DFT results

Q: What does DFT (LDA) give for CoFe2Ni (space group P3m1) (on the lattice of CoPd2Ni)?
A: The magnetic moment is 1.90 μB/atom.

Task: estimate the DFT-PBE result for CsB2C6 (space group Amm2) (+1.6% axial strain along [010] at fixed cross-section).
Answer: mean distance to the nearest neighbour 1.670 Å, shortest distance from C to its first shell of neighbours 1.426 Å and longest distance from C to its first shell of neighbours 1.546 Å

Q: What does DFT-PBE give for Ba2ZrTiO6 (space group Fm-3m)?
A: The volume is 14.1 Å³/atom.

Task: estimate the SevenNet-0+D3(BJ) (machine-learned potential) result for KLaTi2O6 (space group Amm2).
Answer: shear modulus (Hill average) 69.22 GPa, Young's modulus (Hill average) 179.5 GPa, Poisson's ratio (Hill average) 0.297, longitudinal speed of sound in a polycrystal 6.839 km/s, transverse speed of sound in a polycrystal 3.676 km/s and elastic Debye temperature 534.0 K

Q: What does Stillinger-Weber (force field) give for Zn3SSe2 (space group I-4m2)?
A: The volume is 21.9 Å³/atom.

Task: estimate the DFT-PBE result for ordered Cd0.25Hg0.25Zn0.5S (space group P3m1) (at 6 gigapascals) (remark: doubtful).
Answer: mean electronic relative permittivity 6.898 and long-wavelength refractive index (mean over directions) 2.626

In experiments on unstrained AlF3 (R-3c), the volume is 10.92 Å³/atom (diffraction).
Task: estimate the r2SCAN+D3(BJ) result for cubic aluminium fluoride (-2% biaxial strain parallel to (001)).
Answer: volume 11.4 Å³/atom

Q: What does SevenNet-0+D3(BJ) (machine-learned potential) give for HfZrO4 (space group P-4m2) (+0.8% biaxial strain in the (001) plane)?
A: The volume is 11.4 Å³/atom.

Q: What does DFT-PBEsol give for GaInAsSb (space group C2/m)?
A: The density is 7.046 g/cm³, the mean distance to the nearest neighbour is 2.826 Å, the lattice constant a is 5.986 Å, the lattice constant b is 5.652 Å, the lattice constant c is 6.085 Å and the β of the conventional cell is 119.2 °.

Task: estimate the MEAM (force field) result for MnFe3 (space group C2/m).
Answer: bulk modulus 159 GPa

Task: estimate the DFT-PBE result for Cs4CrPtF12 (space group R-3m).
Answer: largest spin moment on one atom 1.611 μB

In experiments on SnO (P4/nmm), the band gap is 0.7 eV.
Task: estimate the HSE06@PBE result for SnO (space group Pmn21).
Answer: calculated band gap 2.00 eV

Experiment gives WSSe (alloy, P63/mmc) an optical gap of 1.77 eV (1 layer, micro-photoluminescence peak).
Task: estimate the HSE06@PBE result for WSSe (space group R3m).
Answer: calculated smallest direct gap 2.371 eV

Q: What does r2SCANh give for HfGe2SiO8 (space group Pm) (+1.6% biaxial strain in (001), no Poisson relaxation)?
A: The calculated smallest direct gap is 3.217 eV.

Q: What does DFT-PBE give for TiZr2O6 (space group I4/mmm)?
A: The volume is 10.6 Å³/atom.

Q: What does DFT-PBE give for Ga3Sb2N (space group Cc)?
A: The volume is 22.7 Å³/atom.